Computed values

According to WC, W2B (I4/mcm) has an electronic DOS in a window of about ±0.2 eV centered on the Fermi energy of 0.580 states/eV per atom.
At the DFT (r2SCAN) level, MnBaGe (P4/nmm) (-2% biaxial strain in the (100) plane) (remark: doubtful: this method may have relaxed the cell to another structure than the given one) shows a lattice constant c of 9.870 angstrom and a mass per unit volume of 4.752 g/cc. Experimentally, unstrained MnBaGe (P4/nmm) has a = 4.521, c = 7.906 Å (diffraction).
At the hybrid DFT (HSE06) level, Cu2ScAlSe4 (I-42m) shows a calculated minimum vertical band gap of 2.432 eV.
At the mBEEF level, InYAuAg (F-43m) shows a heat of formation of -0.7 eV atom⁻¹.
According to SG4, AuRb₃Br₂ (Immm) (on the lattice of Rb3AuI2) has a calculated minimum vertical band gap of 3.466 eV.
At the DFT-LDA level, KTaF6 (Fm-3m) shows a heat of formation of -3.5 eV atom⁻¹.
At the DFT (PBEsol) level, VK₂I₃F (Immm) shows a lowest zone-centre optic mode frequency (negative when imaginary) of 34.17 1/cm.
According to r²SCAN+rVV10, Sn₄Se₃S₃ (P2/m) has an average bond length from Se to its 3 closest atoms of 2.771 angstrom and an average bond length from S to its 3 closest atoms of 2.696 angstrom.
At the HISS level, C15 TaV2 (Fd-3m) shows a volume of 15 A^3/atom. Experiment gives it a volume of 15.29 Å³/atom (diffraction).
According to WC, GaRb₂CsF₆ (P-1) (remark: doubtful: it includes the strain energy of another functional's geometry) has a heat of formation of -2.9 eV atom⁻¹.
According to PBE0+SOC, Ga₃PAsSb (C222₁) has a calculated band gap E_g of 1.8 eV.
According to DFT (r2SCAN), VZr₂B₄ (Immm) has a lowest zone-centre optic mode frequency (negative when imaginary) of 177.4 1/cm.